Calculated properties

Mo2S3Se3Ta in Cm
functional: r2SCAN+rVV10
remark: doubtful: it includes the strain energy of another functional's geometry
ΔHf: -0.96 eV atom⁻¹

CoPdSi (cobalt palladium silicide) in P4/nmm
functional: r2SCAN
volume: 12.5 A^3/atom

Ba-Pt-Ga compound BaPt2Ga2 in P4/nmm, neutral Ga-site vacancy (V(Ga)) (5-fold site), supercell size: 30 atoms, reference: pure elements
functional: BEEF-vdW
remark: doubtful: it includes the strain energy of another functional's geometry
ΔEf: 1.26 eV

Al2As6In5P in Imm2, neutral As-site vacancy (V(As)) (site 1 of 6), 28-site supercell
functional: r2SCAN
average outward movement of the atoms coordinating the defect site: -0.108 Å
maximum host-atom displacement: 0.887 Å

monoclinic double perovskite InNbO6Sr2(010) surface, 11.5-Å-thick slab
functional: PBEsol
E_surf: 1.18 J/m2

AsIRa2 in R-3m, neutral I-site vacancy (V(I)), supercell size: 28 atoms, reference: pure elements
functional: r2SCAN
ΔEf: 3.98 eV

Pd4Cu3Ga2 in P-3m1, (10-10) surface, 14.5 Å film
functional: HISS
workfunction: 4.50 eV

CdZnSe2 in C2, Cl substituting for Se (next to 1 Cd and 3 Zn), 1 in 18
functional: HSE06
calculated largest spacing between adjacent energy levels near the Fermi level: 1.648 eV
calculated energy of the lowest unoccupied state relative to the highest occupied state: 0.000 eV
observed: undoped CdZnSe2 (alloy, F-43m): band gap = 2.1 eV (experimental value quoted from Adachi's 2009 compilation)

Cs2ThCl6 (cesium thorium chloride) in Fm-3m, Rb substituting for Cs (Rb(Cs)), 1-in-8 replacement
functional: MN12-SX
calculated largest spacing between adjacent energy levels near the Fermi level: 6.207 eV
calculated energy of the lowest unoccupied state relative to the highest occupied state: 6.207 eV

ScPt2Zn in P63/mmc
functional: HSE06
calculated electronic band gap: 0.00 eV

Mg-Er compound MgEr2 in I4/mmm
functional: WC
net spin moment: 1.52 μ_B/atom

Ba-Cu-Ga compound Ba2CuGa7 in Cmm2, Al substituting for Ga (Al(Ga)) (site 2 of 5), 1-in-21 replacement
functional: HSE12s
remark: doubtful
electronic DOS in a window of about ±0.4 eV centered on the Fermi energy: 0.301 states/eV per atom

Ga3In3P2Sb4 in Cm, Al substituting for In (Al(In)) (site 3 of 3), 1-in-9 replacement
functional: HSE06
electronic DOS in a window of about ±0.4 eV centered on the Fermi energy: 0.042 states/eV per atom

YPdZn in P31m, In substituting for Zn, 1 in 9
functional: TM
electronic DOS in a window of about ±0.4 eV centered on the Fermi energy: 0.666 states/eV per atom

MgCdTe2 in R3m, (11-20) surface, 6.9 Å film
functional: r2SCAN
E_surf: 0.35 J/m2

BaScSi (barium scandium silicide) in P4/nmm, (100) surface, 4.8-Å-thick slab
functional: WC
remark: doubtful: it includes the strain energy of another functional's geometry
E_surf: 0.82 J/m2

PbTe2 (lead telluride) in Pnnm
functional: HSE06
calculated direct gap Eg,dir: 0.889 eV

AgCsS3Te(001) surface in P21/c, 12.2-Å-thick slab
functional: vdW-DF3-opt1
calculated direct gap Eg,dir: 0.308 eV

MnGaB in Cmmm, (110) surface, 8.3 Å film
functional: PBEsol
E_surf: 2.28 J/m2

SrCd2Ge2 (strontium cadmium germanide) in I4/mmm, (100) surface, 8.9-Å-thick slab
functional: HSE06
electronic DOS in a window of about ±0.2 eV centered on the Fermi energy: 0.325 states/eV per atom

Ba4BiOP(100) surface in I4mm, 12.8-Å-thick slab
functional: MACE-MPA-0 (machine-learned potential)
E_surf: 0.38 J/m2

barium zinc oxysulfide in Pca21
functional: sX-LDA
calculated electronic band gap: 2.60 eV
observed: BaZnOS (Cmcm): band gap = 3.9 eV (powder, diffuse reflectance)

Br2K2ORb2 in I4/mmm, neutral interstitial K (K(i)), 35-site supercell
functional: PBEsol
remark: doubtful
net spin magnetization integrated over the cell: 0.500 μ_B
maximum local spin moment: 0.021 μ_B

BaRuP (barium ruthenium phosphide) in P4/nmm, (101) surface, 3.7-Å-thick slab
functional: r2SCAN+SOC
remark: doubtful: it includes the strain energy of another functional's geometry
E_surf: 0.98 J/m2